Calculated properties

Ga₃SbBi₂ (space group P3m1) by PET-OMAD-S (machine-learned potential) => average volume per atom 31 Å3/atom
antifluorite Na₂O by DFT (r2SCAN) => average volume per atom 14 Å3/atom [measured: volume 14.25 Å³/atom (diffraction)]
NaLi2F3 (space group Immm), at 6 GPa by DFT (PBE) => average volume per atom 9 Å3/atom
SnSi₅ (space group P3m1) by PET-OMat-S (machine-learned potential) => lowest zone-center optical phonon frequency (negative if imaginary) 65.61 cm⁻¹
HfSnO₃ (space group Pm3̄m), at 12 GPa by DFT (PBEsol) => average volume per atom 13 Å3/atom
ordered Sc₀.₅In₀.₅N (space group P4/mmm), -0.5% uniaxial strain along [110] by DFT (LDA) => calculated lowest direct bandgap 0.743 eV
TiO₂ (space group P4₂/nmc), at 16 GPa by CHGNet 0.3.0 (machine-learned potential) => average volume per atom 9 Å3/atom [measured: TiO2 (P42/mnm) at ambient pressure: volume 10.39 Å³/atom (diffraction)]
Hf₂BaO₅ (space group C2/m), +1.5% uniaxial strain along [010] by DFT (PBEsol) => average volume per atom 15 Å3/atom
GaYN₂ (space group R3̄m) by DFT (PBE) => E_f -0.8 eV atom⁻¹
AlZnScO₄ (space group R3m), +2% biaxial strain in the (0001) plane by rigid-ion Morse (force field) (remark: without LO-TO splitting) => highest Γ-point phonon frequency 774 cm⁻¹
PtPdTe2Se2 (space group P3m1), +1% uniaxial strain along [11-20] by DFT (PBEsol) => lattice parameter a 3.910 Å, lattice constant c 19.54 Å, mass per unit volume 9.115 g cm⁻³, average distance from each atom to its closest neighbor 2.597 Å, distance from platinum to the closest atom in its first coordination shell 2.568 Å, largest Pt–ligand distance in the first coordination shell 2.656 Å
Bi₂O₂Te (space group I4/mmm) by DFT (PBEsol) => lattice parameter a 3.969 Å, lattice constant c 12.62 Å, mass per unit volume 9.650 g cm⁻³, average distance from each atom to its closest neighbor 2.549 Å [measured: a = 3.98, c = 12.7 Å (tetragonal layered)]